Simulation summary

tetragonal hafnia; HSE06; calculated minimum vertical band gap 6.413 eV; vs observed: HfO2 (monoclinic, P21/c): smallest direct gap 5.61 eV (powder, 300 K, diffuse reflectance)
MgPbSe2 (C2/m); HSE12; calculated minimum vertical band gap 1.914 eV
Ba5Bi2O2 (C2/m), (001) surface, 15.5 Å film; HSE12; calculated minimum vertical band gap 1.520 eV
La2LuO6Sc(11-20) slab (#156), 5.6 Å thick film; HSE06; calculated minimum vertical band gap 3.761 eV
BrN3Pb(010) slab (#62), 8.4 Å thick film; r²SCAN+rVV10; calculated minimum vertical band gap 3.146 eV
AsFSrZn, (100) film, approx. thickness 8 Å, P instead of the outermost As; r2SCAN; calculated minimum vertical band gap 1.551 eV
AsNaTe2Zr2(11-20) slab (#166), 4.0 Å thick film; HSE06; calculated minimum vertical band gap 0.340 eV
HfSr2Te4(010) slab (#55), 6.6 Å thick film; N12-SX; calculated minimum vertical band gap 1.391 eV